Calculated properties

At the r2SCAN meta-GGA level, the tetragonal InAlN2 (110) surface (#122) (10.0 Å thick film) shows a CBM depth below vacuum of 4.10 eV.
According to DFT (PBE), the scheelite-type hafnium germanate (001) surface (10.6 Å thick film) has a CBM depth below vacuum of 4.07 eV.
According to DFT-LDA, a slab model of the (010) surface of lanthanum yttrium oxide (≈8-Å-thick layer with the outermost La substituted by Sc, indices in the ordered crystal's lattice basis) has a CBM depth below vacuum of 2.43 eV.
At the r²SCAN+D3(BJ) level, a freestanding sheet of monoclinic MoSSe (#8) (4 layers thick) (remark: doubtful) shows a CBM depth below vacuum of 4.27 eV.
According to HSE06@PBE, a freestanding sheet of monoclinic W2S3Se (#8) (2 layers thick) (remark: doubtful) has a CBM depth below vacuum of 4.05 eV.
At the r2SCAN meta-GGA level, the w-boron nitride (11-20) surface (#186) (11.5 Å thick film) shows a CBM depth below vacuum of 2.38 eV. As measured, BN (cubic, F-43m) has an electron affinity of -0.3 eV.
At the DFT-LDA level, a freestanding sheet of hexagonal tungsten disulfide (#194) (1-layer-thick film) shows a CBM depth below vacuum of 3.98 eV. When WS2 (R3m) is measured, the electron affinity is 3.62 eV (film, 1 layer, inverse photoemission with UPS).
According to r2SCAN meta-GGA, a freestanding sheet of tetragonal SnPbO2 (#129) (1-layer-thick film) (remark: doubtful) has a CBM depth below vacuum of 1.48 eV.